crystal  space group  system  functional  calculated band gap [eV]  experiment
monoclinic MnCoO₄  C2/m, no. 12  2D form, 3 monolayers  HISS  3.25  -
LuVO4  -  (001) film, about 8 Å thick (on the ordered crystal's own axes), with S for the outermost O  r²SCAN  1.16  -
orthorhombic TiTaMo₂  Cmcm, no. 63  (0 1 0) face, d_slab = 8.9 Å  HSE06  0.00  -
orthorhombic GeSi₃C₃Sn  Amm2, no. 38  (0 1 0) face, d_slab = 10.3 Å  r²SCAN  0.00  -
tetragonal BaPdCuSb₂  P4/nmm, no. 129  -  HSE06  0.00  -
double perovskite MgLa₂IrO₆  -  (0 1 0) face, d_slab = 11.2 Å  HISS  2.41  -
NbSn2  I4/mmm  (100) surface, 3.6 Å film  HSEsol  0.00  bulk NbSn2 (Fddd): band gap = 0 eV (a metal, no gap)
Ti2Ni  I4/mmm  (101) surface, 14.2 Å film  MS1  0.00  -
9R Li  R-3m, no. 166  (0001) face, d_slab = 22.3 Å  HSE06  0.00  bulk Li (R-3m): band gap = 0 eV (a metal, no gap)
monoclinic VAu₅  P2/m, no. 10  -  HSE06  0.00  -
orthorhombic NiMoO₄  Cmcm, no. 63  (1 1 0) face, d_slab = 14.1 Å  HISS  3.90  bulk NiMoO4 (C2/m): optical gap = 2.81 eV (powder, UV-Vis diffuse reflectance)
tetragonal ordered NbW₀.₈Mo₀.₂  P4/mmm, no. 123  (1 0 1) face, d_slab = 6.3 Å  HSE06  0.00  -